## wolframite NiWO₄, pH: 5, window: pH
a Pourbaix diagram (r2SCAN+U, with tabulated energies of ions and oxides) results
energy above the Pourbaix hull at pH = 5 and E = 1.23 V: 0.03 eV/atom
atomic fraction lost to dissolution or gas evolution at pH 5 and 1.23 V (excluding O and H): 100 %
V(O-containing solid products)/V(parent) at pH 5, E = 1.23 V: 0.0